Er3Al5O12 (Ia-3d); rVV10; sound velocity, longitudinal: 7.15 km/s; shear wave velocity: 4.13 km/s; T_Debye: 613 K [observed: Debye temperature = 630 K]
hcp Tc (P63/mmc); PBE+D3; sound velocity, longitudinal: 6.69 km/s; shear wave velocity: 3.59 km/s; T_Debye: 494 K [observed: longitudinal speed of sound = 6220 m/s (hcp, polycrystal, 298 K), transverse speed of sound = 3270 m/s, or 3.27 km/s (hcp, polycrystal, 298 K), Debye temperature = 411 K (A3)]
NaBrO3 (P213); LAK; sound velocity, longitudinal: 4.40 km/s; shear wave velocity: 2.45 km/s; T_Debye: 332 K [observed: longitudinal speed of sound = 3.954 km/s (cubic, single crystal, 298 K, Hill average of single-crystal constants, adiabatic, ultrasonic pulse), transverse speed of sound = 2.235 km/s (cubic, single crystal, 298 K, Hill average of single-crystal constants, adiabatic, ultrasonic pulse), Debye temperature = 300 K (300 K, from elastic constants, Hill average from single-crystal elastic constants, ultrasonic pulse)]
rocksalt VO (Fm-3m); vdW-DF3-opt2; sound velocity, longitudinal: 7.61 km/s; shear wave velocity: 4.22 km/s; T_Debye: 636 K [observed: Debye temperature = 614 K]
Mg2Pb (Fm-3m); rev-vdW-DF2; sound velocity, longitudinal: 3.61 km/s; shear wave velocity: 2.15 km/s; T_Debye: 235 K [observed: Debye temperature = 275 K (from elastic constants, from measured elastic constants)]
GdMnO3 (Pnma); r²SCAN; sound velocity, longitudinal: 5.92 km/s; shear wave velocity: 3.13 km/s; T_Debye: 458 K [observed: Debye temperature = 474 K (calorimetric, approximate, from low-temperature specific heat)]
AlB2-type MgB2; revPBE; sound velocity, longitudinal: 10.7 km/s; shear wave velocity: 6.66 km/s; T_Debye: 994 K [observed: Debye temperature = 750 K (calorimetric, from zero-field background analysis, specific heat)]
FeSi2 (Cmce); optB86b-vdW; sound velocity, longitudinal: 8.44 km/s; shear wave velocity: 5.09 km/s; T_Debye: 723 K [observed: Debye temperature = 630 K (0 K, calorimetric, heat capacity)]
CaMn2O4 marokite; PBE+U; sound velocity, longitudinal: 6.53 km/s; shear wave velocity: 3.86 km/s; T_Debye: 559 K
PtHg2 (P4/mmm); MS2; sound velocity, longitudinal: 3.20 km/s; shear wave velocity: 1.47 km/s; T_Debye: 173 K [observed: Debye temperature = 167 K (tetragonal, 199Hg Mössbauer recoil-free fraction)]
rhombohedral Bi2Se3 (R-3m); vdW-DF3-opt2; sound velocity, longitudinal: 3.00 km/s; shear wave velocity: 1.74 km/s; T_Debye: 181 K [observed: Debye temperature = 180 K]
chalcopyrite CdSnAs2; revPBE+D3; sound velocity, longitudinal: 3.85 km/s; shear wave velocity: 1.97 km/s; T_Debye: 214 K [observed: transverse speed of sound = 2.06 km/s, Debye temperature = 234 K (from data near 4 K, thermal conductivity)]
auricupride (Cu3Au); PBE; sound velocity, longitudinal: 4.13 km/s; shear wave velocity: 1.96 km/s; T_Debye: 273 K [observed: Debye temperature = 284 K]
PtAs2 (Pa-3); revPBE; sound velocity, longitudinal: 4.83 km/s; shear wave velocity: 2.82 km/s; T_Debye: 348 K [observed: Debye temperature = 325 K (approximate)]
chalcopyrite CuInTe2; rev-vdW-DF2; sound velocity, longitudinal: 3.46 km/s; shear wave velocity: 1.78 km/s; T_Debye: 188 K [observed: longitudinal speed of sound = 3.516 km/s (polycrystal, 295 K, ultrasonic pulse-echo), transverse speed of sound = 1.85 km/s (at room temperature, by ultrasonic pulse-echo, on a polycrystal), Debye temperature = 195 K (chalcopyrite, calorimetric, 0 K value, low-temperature specific heat)]
RuIn3 (P42/mnm); PBE+D3; sound velocity, longitudinal: 4.41 km/s; shear wave velocity: 2.51 km/s; T_Debye: 293 K [observed: Debye temperature = 258 K (single crystal, calorimetric, specific heat)]
YTe3 (Cmcm); PBE; sound velocity, longitudinal: 2.43 km/s; shear wave velocity: 1.37 km/s; T_Debye: 98.1 K [observed: Debye temperature = 183.8 K (single crystal, calorimetric, relaxation calorimetry)]
rocksalt NaF (Fm-3m); r2SCAN+rVV10; sound velocity, longitudinal: 6.03 km/s; shear wave velocity: 3.55 km/s; T_Debye: 508 K [observed: longitudinal speed of sound = 5.666 km/s (isotropic speed), transverse speed of sound = 3.33 km/s (cubic, single crystal, 298 K), Debye temperature = 488 K (rocksalt, calorimetric, low-temperature limit)]
CoSb3 (Im-3); r2SCAN+D4; sound velocity, longitudinal: 4.91 km/s; shear wave velocity: 2.96 km/s; T_Debye: 342 K [observed: longitudinal speed of sound = 4.76 km/s (skutterudite, 298 K, 99% dense), transverse speed of sound = 2.64 km/s, Debye temperature = 307 K (skutterudite, 298 K, from elastic constants, 99.5% dense)]
rutile SnO2 (P42/mnm); revPBE; sound velocity, longitudinal: 6.44 km/s; shear wave velocity: 3.55 km/s; T_Debye: 491 K [observed: longitudinal speed of sound = 6.95 km/s (cassiterite, mean value for mineral), transverse speed of sound = 3.75 km/s (polycrystal, ultrasonic), Debye temperature = 563 K (rutile)]
rutile CrO2; r²SCAN; sound velocity, longitudinal: 9.23 km/s; shear wave velocity: 5.02 km/s; T_Debye: 775 K
CuAl2-type Zr2Ni; LAK; sound velocity, longitudinal: 4.41 km/s; shear wave velocity: 1.53 km/s; T_Debye: 179 K [observed: longitudinal speed of sound = 4.3 km/s (tetragonal CuAl2-type, 300 K, ultrasonic sound velocity), transverse speed of sound = 1.801 km/s (tetragonal CuAl2-type, 300 K, ultrasonic sound velocity), Debye temperature = 228 K (polycrystal, 295 K, from elastic constants, from measured room-temperature speeds of sound)]
RbC8 (Fddd); revPBE+D3; sound velocity, longitudinal: 8.84 km/s; shear wave velocity: 5.29 km/s; T_Debye: 349 K [observed: Debye temperature = 361.9 K (calorimetric, low-temperature calorimetry)]
B2 CuZn; optB88-vdW; sound velocity, longitudinal: 4.30 km/s; shear wave velocity: 1.84 km/s; T_Debye: 229 K [observed: Debye temperature = 288 K (from elastic constants, low-temperature elastic constants)]
shandite-type Co3Sn2S2; vdW-DF3-opt2; sound velocity, longitudinal: 5.12 km/s; shear wave velocity: 2.88 km/s; T_Debye: 382 K
TmNi2B2C (I4/mmm); r²SCAN; sound velocity, longitudinal: 6.10 km/s; shear wave velocity: 3.14 km/s; T_Debye: 473 K [observed: TmNi2B2C (phase not stated): Debye temperature = 320 K (1.5 to 400 K, calorimetric, specific heat)]
MnGa4 (Im-3m); RPBE; sound velocity, longitudinal: 5.11 km/s; shear wave velocity: 3.11 km/s; T_Debye: 390 K [observed: Debye temperature = 389 K (cubic PtHg4 type, calorimetric, relaxation calorimetry)]
YNi2B2C (I4/mmm); vdW-DF-cx; sound velocity, longitudinal: 6.93 km/s; shear wave velocity: 3.53 km/s; T_Debye: 530 K [observed: Debye temperature = 533 K (single crystal, calorimetric, from 8 T normal-state data at 3.5-20 K, heat-pulse thermal relaxation calorimetry)]
cubic SrF2; optB88-vdW; sound velocity, longitudinal: 5.22 km/s; shear wave velocity: 2.82 km/s; T_Debye: 369 K [observed: longitudinal speed of sound = 5.21 km/s (fluorite, polycrystal), transverse speed of sound = 2.844 km/s (fluorite, 300 K, Hill average of single-crystal constants, ultrasonic pulse), Debye temperature = 380 K]
LiCa3OsO6 (R-3c); vdW-DF3-opt2; sound velocity, longitudinal: 6.04 km/s; shear wave velocity: 3.40 km/s; T_Debye: 491 K
palladosilicide (Pd2Si); r²SCAN; sound velocity, longitudinal: 5.27 km/s; shear wave velocity: 2.37 km/s; T_Debye: 321 K [observed: Debye temperature = 337 K (calorimetric, low-temperature specific heat)]
zincblende CdS; LDA; sound velocity, longitudinal: 4.29 km/s; shear wave velocity: 1.92 km/s; T_Debye: 221 K [observed: CdS (hexagonal, class 6mm, P63mc): transverse speed of sound = 1800 m/s, or 1.8 km/s (piezoelectrically stiffened shear mode v4D); CdS (hexagonal, point group 6mm, P63mc): longitudinal speed of sound = 4500 m/s, or 4.5 km/s (single crystal, extensional mode); CdS (wurtzite, P63mc): Debye temperature = 219 K (0 K)]